vdW-DF3-opt2 gives Hf4PdGa [I422] a formation energy per atom of -0.42 eV atom⁻¹.
PET-OMAD-S (machine-learned potential) predicts that sinoite (disilicon dinitride oxide) (+3% biaxial strain in the (001) plane) has an average lattice thermal conductivity at 300 K of 87.58 W/m-K and a κl,avg (300 K, no isotope scattering) of 89.17 W/m-K.
PET-MAD-S 1.6 (machine-learned potential) gives In4Ga2P3Bi3 [Pmm2] a VRH shear modulus G of 23.59 GPa, a Young's modulus (Voigt–Reuss–Hill average) of 61.22 GPa, a VRH Poisson's ratio of 0.297, an isotropic aggregate VP of 3.635 km s⁻¹, a speed of sound (shear waves, polycrystal) of 1.952 km s⁻¹ and a Debye temperature from elastic wave velocities of 210.1 K.
MACE-MPA-0+D3(BJ) (machine-learned potential) gives InSiTe3 [P-31m] (+2.4% biaxial strain in the (0001) plane, other dimensions held) (remark: without LO-TO splitting) a highest Γ-point phonon frequency of 484 cm^-1.
r²SCAN gives NiC2N2SeS [Cm] (+3% uniaxial strain along [010]) a largest single-site spin moment (m_max) of 1.469 μ_B.
GGA-PBEsol gives CaPtGeSi2 [I4mm] a bulk resistivity at room temperature of 26.1 uOhm cm.
PET-OMat-S+D3(BJ) (machine-learned potential) gives Cd3ZnSTe3 [R3m] (+3% biaxial strain in the (11-20) plane, other dimensions held) a strain energy Es of 16.56 meV per atom and an average in-plane stress (tensile positive) of 2.711 GPa.
EAM (force field) gives Ti8Pd [I4/mmm] (remark: doubtful: it relaxed to a cell whose proportions differ from the given one's by over 8%) a second-order elastic constant C44 of 78.27 GPa and a VRH Poisson's ratio of 0.386.
HSE06 predicts that Li2MgGeSe3S [P1] has a calculated bandgap energy of 3.29 eV.
r²SCAN+SOC gives Ti5Ru [Cmmm] (+2% uniaxial strain along [100]) an atomic volume of 16.4 Å^3/atom.
PET-OMat-S (machine-learned potential) gives YAu2Si2 [I4/mmm] (on the lattice of YCu2Si2) (remark: without LO-TO splitting) a highest Γ-point phonon frequency of 626 cm^-1.
PBE0 predicts that CuAgCoBr4 [I-4] (+3% uniaxial strain along [110]) has a lowest ω_opt(Γ) (< 0 if imaginary) of 36.00 cm^-1.
HSE06 predicts that stannic oxide [P4_2/nmc] has an atomic volume of 11.4 Å^3/atom. In the lab, SnO2 (P42/mnm) shows a volume of 11.92 Å³/atom (diffraction).
r²SCAN predicts that Ta2W2CN3 [P3m1] has a ρab (phonon-limited, 300 K) of 48.83 uOhm cm, a c-axis ρe-ph at 300 K of 113.4 uOhm cm, a λe-ph of 0.642 and a conduction-electron mean free path at 300 K of 4.410 nm.
GGA-PBEsol gives RbMgP [P4/nmm] a static dielectric constant κ of 11.2.
GGA-PBEsol gives Y3CuIn2Al3 [P-62m] an atomic volume of 21.2 Å^3/atom.
r²SCAN+SOC predicts that ordered ScP0.25As0.75 [Cmmm] has a DOS within ~0.2 eV of EF of 0.105 states/eV per atom.
rVV10 gives L12 Pt3Ag [Pm-3m] (-1.6% uniaxial strain along [001]) an average vF of 3.951 10⁵ m/s, a strain energy Es of 1.278 meV per atom and a stress along the uniaxial loading direction (positive for tension) of -1.445 GPa.
PBEsol+DMFT gives CuCl3 [C2/m] (-2.4% uniaxial strain along [001]) a maximum dynamically screened moment of a d shell in the paramagnetic state of 0.066 μ_B, a largest equal-time local magnetic moment of any d shell of 0.500 μ_B and a QP mass enhancement of 1.025.
MACE-MPA-0 (machine-learned potential) predicts that CuHg2InTe4 [Cm] (+1.2% biaxial strain in the (010) plane) (remark: without LO-TO splitting) has a highest Γ-point phonon frequency of 149 cm^-1.
GGA-PBEsol predicts that RbFeF6 [R-3m] has a compression modulus of 15 GPa.
LDA predicts that AlB2-type MgB2 [P6/mmm] (+1.5% uniaxial strain along [11-20]) has a lowest ω_opt(Γ) (< 0 if imaginary) of 340.5 cm^-1.
HSE06 gives RbCdBiBr3Cl3 [P1] a calculated min. direct gap of 4.665 eV, a VRH shear modulus G of 4.68 GPa, a Young's modulus (Voigt–Reuss–Hill average) of 12.46 GPa, a VRH Poisson's ratio of 0.330, an isotropic aggregate VP of 2.214 km s⁻¹ and a speed of sound (shear waves, polycrystal) of 1.115 km s⁻¹.
GGA-PBEsol gives NbCoNiSi2 [I-4m2] a compression modulus of 215 GPa.